Computed values

Task: estimate the r²SCAN result for InRuLa₃ (Pm-3m).
Answer: cell volume per atom 32.5 A^3/atom

Task: estimate the HSE06 result for KTmS2 (R-3m).
Answer: cell volume per atom 25.1 A^3/atom
As measured, KTmS2 (R-3m) has a volume of 24.92 Å³/atom (293 K, diffraction).

Task: estimate the PBE result for VBaTe₃ (P6₃/mmc).
Answer: cell volume per atom 31.5 A^3/atom

Task: estimate the r²SCAN+rVV10 result for lead sulfide (PbS) (P6₃/mmc).
Answer: cell volume per atom 26.1 A^3/atom
Measurements on PbS (Fm-3m) find a volume of 25.98 Å³/atom (200 K, diffraction).

Task: estimate the r²SCAN+rVV10 result for magnesium iodide (MgI₂) (Fd-3m).
Answer: cell volume per atom 34.2 A^3/atom
In the lab, MgI2 (P-3m1) shows a volume of 34.18 Å³/atom (150 K, diffraction).

Q: What does r²SCAN+U give for NiMnF6 (C2/m)?
A: The cell volume per atom is 12.3 A^3/atom.

Q: What does HSEsol give for K2Se2 (P-62m)?
A: The cell volume per atom is 33.0 A^3/atom.

Task: estimate the r²SCAN+U result for V₂CrO₅ (Cc).
Answer: cell volume per atom 10.2 A^3/atom

Task: estimate the PBE result for HfV2 (Imma).
Answer: cell volume per atom 16.4 A^3/atom
Measurements on HfV2 (Fd-3m) find a volume of 16.80 Å³/atom (diffraction).

Task: estimate the r²SCAN result for RuMgO₄ (I4₁md).
Answer: cell volume per atom 10.7 A^3/atom

Q: What does r²SCAN+D4 give for CH₃PCl₃ (P1)?
A: The cell volume per atom is 20.5 A^3/atom.

Q: What does r²SCAN give for Os₃CoLaB₄ (P-1)?
A: The cell volume per atom is 12.4 A^3/atom.

Task: estimate the r²SCAN+D4 result for arsenic trichloride (AsCl₃) (R-3).
Answer: cell volume per atom 31.1 A^3/atom

Q: What does r²SCAN give for YBaNaF₆ (P-6)?
A: The cell volume per atom is 14.1 A^3/atom.

Q: What does r²SCAN give for Bi₂Mg₂LiFr (P-3m1)?
A: The cell volume per atom is 33.3 A^3/atom.

Q: What does r²SCAN give for SnIn₂MnP₄ (I-4)?
A: The cell volume per atom is 24.7 A^3/atom.